Simulation summary

formula & space group & system & method & remark & ω_max(Γ) [cm-1] & observed \\
\hline
LiGaO2 & P4/mmm & -1.6% uniaxial strain along [001] & LDA & without LO-TO splitting & 751 & - \\
cubic SrF2 & Fm-3m & - & GGA-PBE & doubtful; without LO-TO splitting & 279 & highest zone-centre phonon 383 cm⁻¹ (fluorite, 300 K) \\
LaScAl2O6 & Imm2 & - & SevenNet-l3i5 (machine-learned potential) & without LO-TO splitting & 712 & - \\
BeCdHgSe3 & P3m1 & - & GGA-PBEsol & without LO-TO splitting & 517 & - \\
FeAg3 & Pm-3m & - & GGA-PBE & not the ground state; without LO-TO splitting & 174 & - \\
CuPt-ordered InGaSb2 & R3m & at 4 GPa & MACE-MPA-0 (machine-learned potential) & without LO-TO splitting & 214 & - \\
Si5C3 & P-43m & -1.5% biaxial strain in the (001) plane & Tersoff (force field) & without LO-TO splitting & 1776 & - \\
Lu2InGaO6 & P-3m1 & - & MACE-MPA-0+D3(BJ) (machine-learned potential) & without LO-TO splitting & 643 & - \\
Sc3AlN4 & C2/m & -0.8% biaxial strain in the (001) plane & PET-OMat-S (machine-learned potential) & without LO-TO splitting & 665 & - \\
InGaSSe & P-6m2 & +0.75% biaxial strain in the (0001) plane & PBE+D3(BJ) & without LO-TO splitting & 311 & - \\
SrSi2 & P4132 & - & GGA-PBEsol & without LO-TO splitting & 420 & - \\
CaSe2 & I4/mmm & - & PET-OMAD-S+D3(BJ) (machine-learned potential) & without LO-TO splitting & 247 & - \\
Pb2SbVO6 & Amm2 & - & MACE-MPA-0 (machine-learned potential) & without LO-TO splitting & 615 & - \\
Sr2OI2 & Cmmm & - & SevenNet-0 (machine-learned potential) & without LO-TO splitting & 332 & - \\
IrPtAl2 & P4/mmm & +3% biaxial strain in the (001) plane, other dimensions held & SevenNet-0 (machine-learned potential) & without LO-TO splitting & 332 & - \\
MgZn3O4 & Pmm2 & - & GGA-PBEsol & without LO-TO splitting & 551 & - \\
WMoTe4 & - & sheet, +1% biaxial strain in its plane & Stillinger-Weber (force field) & without LO-TO splitting & 315 & - \\
rhombohedral GeSe & - & - & GGA-PBEsol & without LO-TO splitting & 116 & GeSe (gamma, hexagonal layered, P63mc): highest zone-centre phonon 269 cm⁻¹ (Raman spectroscopy) \\
InGa2Sb3 & Imm2 & - & PET-OMat-S (machine-learned potential) & without LO-TO splitting & 201 & - \\
InSc2BN4 & Cm & -1.5% biaxial strain in the (010) plane & GGA-PBEsol & without LO-TO splitting & 1066 & - \\
GaAlN2 & Cm & - & GGA-PBE & without LO-TO splitting & 691 & - \\
Pb2HfTiO6 & I4mm & - & r²SCAN & without LO-TO splitting & 816 & - \\
In2GaAs3 & Imm2 & +6.75% shear strain between [001] and [100] & PET-OMat-S (machine-learned potential) & without LO-TO splitting & 235 & - \\
InGaAlAs3 & P3m1 & - & GGA-PBE & without LO-TO splitting & 348 & - \\